First-principles data

CuScTeO6 (P42nm) was studied in DFT-r2SCAN, where its bulk modulus equals 181 GPa.
Sr6HoSc(BO3)6 (R-3) was studied in DFT-r2SCAN, where its bulk modulus equals 80 GPa.
Within DFT-r2SCAN, Zr2ZnAl2 (C2/m) is found to have a bulk modulus of 113 GPa.
Within DFT-r2SCAN, Sc3RhIn2AlGe2 (Amm2) is found to have a bulk modulus of 102 GPa.
Within DFT-r2SCAN, Sc2FeRu5B2 (P4/mbm) is found to have a bulk modulus of 226 GPa.
Within DFT-r2SCAN, Tl6Si2O7 (P-3) is found to have a bulk modulus of 21 GPa.
Ag2BeSnSe4 (I-4) was studied in r²SCAN+rVV10, where its bulk modulus equals 59 GPa.
La2IrZn3 (Cm) was studied in DFT-r2SCAN, where its bulk modulus equals 73 GPa.
V2Ni3Pt4 (C2/m) was studied in DFT-r2SCAN, where its bulk modulus equals 258 GPa.
forsterite (Mg2SiO4) was studied in DFT-r2SCAN, where its bulk modulus equals 132 GPa. Measurements on it find a bulk modulus of 127.5 GPa (forsterite, ultrasonic).
Within DFT-r2SCAN, rhabdophane-type NdPO4 is found to have a bulk modulus of 106 GPa. Experimentally, NdPO4 (P21/c) has a bulk modulus of 127 GPa (polycrystal).
BiPtTe (P213) was studied in r²SCAN+rVV10, where its bulk modulus equals 100 GPa.